r²SCAN gives CSi2O6 (space group C222, orthorhombic) (remark: doubtful: it includes the strain energy of another functional's geometry) a formation enthalpy of -2.26 eV per atom.
GGA-PBE predicts that NbLiO3 (space group C2/m, monoclinic) (-1.5% biaxial strain in the (010) plane) has a volume of 12.3 Å3/atom. In experiments on unstrained NbLiO3 (R3c), the volume is 10.62 Å³/atom (300 K, diffraction).